DFT results

Hf2Co6B [Fm-3m], +1.5% biaxial strain in the (001) plane by WC -> magnetic moment 0.27 Bohr magnetons per atom
orthorhombic TbPtC2 [Amm2, No. 38], uniaxial strain ∥ [100]: +2% by DFT-HSE06 -> electronic DOS in a window of about ±0.2 eV centered on the Fermi energy 0.193 states/eV per atom, spin polarization ratio near the Fermi energy 14.25 %, maximum spin magnetic moment on a single atom 6.032 μB
tetragonal W8Pt [I4/mmm, No. 139] by DFT-PBEsol -> V/N 15.7 A^3/atom
Ba3MgTa2O9 [P-3m1] by MS2 -> conduction-band effective mass 0.71 m0
tetragonal Nb2VAu2 [I4/mmm, No. 139] by PET-MAD-S 1.6 (machine-learned potential) -> V/N 16.9 A^3/atom
cinnabar-type HgSe [P3_221, No. 154], at a pressure of 0.5 GPa by DFT (LDA) -> V/N 23.9 A^3/atom [expt.: HgSe (F-43m) at ambient pressure: volume 28.15 Å³/atom (diffraction)]
tetragonal Ba2SrAlO [P4/mmm, No. 123], keeping the Ba2SrInO lattice by DFT-r2SCAN -> elastic stiffness constant C33 59.76 GPa, elastic stiffness constant C44 25.75 GPa, Poisson's ratio (Voigt–Reuss–Hill average) 0.244, polycrystalline P-wave velocity 3.796 km/s, transverse acoustic velocity v_T in polycrystalline form 2.208 km/s, θ_D from elastic constants 230.4 K
tetragonal As2O2Te [I4/mmm, No. 139] by DFT-PBEsol -> ΔH_f -0.47 eV/atom